InGa₃Al₂N₆ [Pmm2], N-site O (site 2 of 4), on 1 of 12 sublattice sites
functional: OFR2
theoretical widest gap near the Fermi level: 0.976 eV
theoretical gap between filled and empty levels: 0.000 eV

CsSrF3 [P4/mbm], neutral F vacancy (2-fold site), 30-atom cell
functional: DFT-PBEsol
theoretical widest gap near the Fermi level: 5.018 eV
theoretical gap between filled and empty levels: 0.513 eV

CuRhSiS₄ [Imma]
functional: DFT-HSE06
theoretical widest gap near the Fermi level: 1.816 eV
theoretical gap between filled and empty levels: 1.816 eV

h-tungstia [P6/mmm], W-site Mn, dopant: Mn, 11.1%
functional: DFT-HSE06
remark: doubtful: the cell isn't fully relaxed
theoretical widest gap near the Fermi level: 0.900 eV
theoretical gap between filled and empty levels: 0.760 eV
net spin moment of the cell: 5 μB
largest spin moment on one atom: 2.555 μB
lab value: WO3 (hexagonal, P6/mmm): band gap = 2.74 eV (nanostructure, UV-vis diffuse reflectance)

KAg₃CdC₆N₆ [P312], neutral Ag-site vacancy, 34-site supercell
functional: DFT-HSE06
theoretical widest gap near the Fermi level: 2.515 eV
theoretical gap between filled and empty levels: 0.731 eV
net spin moment of the cell: 1 μB
largest spin moment on one atom: 0.213 μB

VNCl4 [P-1], Si substituting for N, 1 in 6
functional: HSE06+D3(BJ)
theoretical widest gap near the Fermi level: 2.180 eV
theoretical gap between filled and empty levels: 2.180 eV
net spin moment of the cell: 3 μB

BeZn₄S₅ [R3m]
functional: DFT-HSE06
theoretical widest gap near the Fermi level: 3.639 eV
theoretical gap between filled and empty levels: 3.639 eV

LaTaN₂O [Pmc2₁], N-site P (6-fold site), on 1 of 16 sublattice sites
functional: DFT-r2SCAN
theoretical widest gap near the Fermi level: 1.297 eV
theoretical gap between filled and empty levels: 1.297 eV
lab value: undoped LaTaN2O (perovskite): optical gap = 2.0 eV (powder, from absorption onset wavelength, diffuse reflectance)

Cs2ZnP2Se6 [P-1], Cl substituting for Se (site 1 of 6), 1 in 24
functional: RS-DDH
remark: doubtful
theoretical widest gap near the Fermi level: 1.545 eV

Cd6SeTe5 [P1], I substituting for Se, 1 in 4
functional: DFT-HSE06
theoretical widest gap near the Fermi level: 1.360 eV
theoretical gap between filled and empty levels: 0.000 eV

ordered Mg₀.₂Cd₀.₈S [I-4], S-site Te (next to 3 Cd and 1 Mg), dopant: Te, 20%
functional: GLLB-SC
theoretical widest gap near the Fermi level: 2.555 eV
theoretical gap between filled and empty levels: 2.555 eV

Ga₄Al₄Te₃Se₅ [P3m1]
functional: rev-vdW-DF2
theoretical widest gap near the Fermi level: 0.686 eV
theoretical gap between filled and empty levels: 0.686 eV